At the PET-OMat-S (machine-learned potential) level, the Nb-Co-Al compound NbCoAl₂ (P4/mmm, no. 123) (remark: without LO-TO splitting) shows an ω_max(Γ) of 380 1/cm.
According to PET-OMAD-S (machine-learned potential), ScBN₂ (R3m, no. 160) (remark: without LO-TO splitting) has an ω_max(Γ) of 936 1/cm.
At the MACE-MPA-0 (machine-learned potential) level, cinnabar HgTe (P = 2 GPa) (remark: without LO-TO splitting) shows an ω_max(Γ) of 163 1/cm. Experiment gives HgTe (zinc blende, F-43m) a highest zone-centre phonon of 116 cm⁻¹ (film, 1.5 K, resonant Raman scattering).
At the DFT (PBEsol) level, a 2D slab of BSb (remark: without LO-TO splitting) shows an ω_max(Γ) of 718 1/cm.
At the DFT (r2SCAN) level, ordered TiSi₀.₅Ge₀.₅ (P2/m, no. 10) (uniaxially strained by -3.6% along [100]) (remark: without LO-TO splitting) shows an ω_max(Γ) of 354 1/cm.
At the DFT (r2SCAN) level, Sc₄InAlN₆ (scandium indium aluminum nitride) (C2/m, no. 12) (remark: without LO-TO splitting) shows an ω_max(Γ) of 695 1/cm.
According to PET-OMAD-S (machine-learned potential), Hf₃ZrTi₂N₆ (hafnium zirconium titanium nitride) (Pm, no. 6) (remark: without LO-TO splitting) has an ω_max(Γ) of 589 1/cm.
According to DFT (PBEsol), ZrSiC2 (P-4m2) (remark: without LO-TO splitting) has an ω_max(Γ) of 722 1/cm.
At the DFT (PBE) level, zinc-blende GaAs (F4̄3m, no. 216) (under +6.75% shear between [110] and [001]) (remark: without LO-TO splitting) shows an ω_max(Γ) of 261 1/cm. Experiment gives unstrained GaAs (F-43m) a highest zone-centre phonon of 269.1 cm⁻¹ (polycrystal, 295 K, micro-Raman).
According to PBE+D3(BJ), CuBiBr₂I₂ (P2/m, no. 10) (remark: without LO-TO splitting) has an ω_max(Γ) of 164 1/cm.
At the SevenNet-0 (machine-learned potential) level, V2CO (P-6m2) (remark: doubtful: it relaxed to a cell whose proportions differ from the given one's by over 8%; without LO-TO splitting) shows an ω_max(Γ) of 614 1/cm.
At the GFN1-xTB (tight binding) level, InGa₂Al₃P₆ (indium gallium aluminum phosphide) (Cm, no. 8) (remark: without LO-TO splitting) shows an ω_max(Γ) of 403 1/cm.
At the EAM (force field) level, alpha′-CoFe (P = 1.5 GPa) (remark: without LO-TO splitting) shows an ω_max(Γ) of 293 1/cm.
At the PET-OMat-S+D3(BJ) (machine-learned potential) level, Al₂NP (R3m, no. 160) (uniaxially strained by -2.25% along [0001]) (remark: without LO-TO splitting) shows an ω_max(Γ) of 669 1/cm.
At the PET-OMat-S (machine-learned potential) level, ZrPtSi2 (Pmn21) (remark: without LO-TO splitting) shows an ω_max(Γ) of 354 1/cm.
According to BLYP, Cu₆SnSb (copper tin antimonide) (Pmm2, no. 25) (remark: doubtful: it relaxed to a cell whose proportions differ from the given one's by over 8%; without LO-TO splitting) has an ω_max(Γ) of 196 1/cm.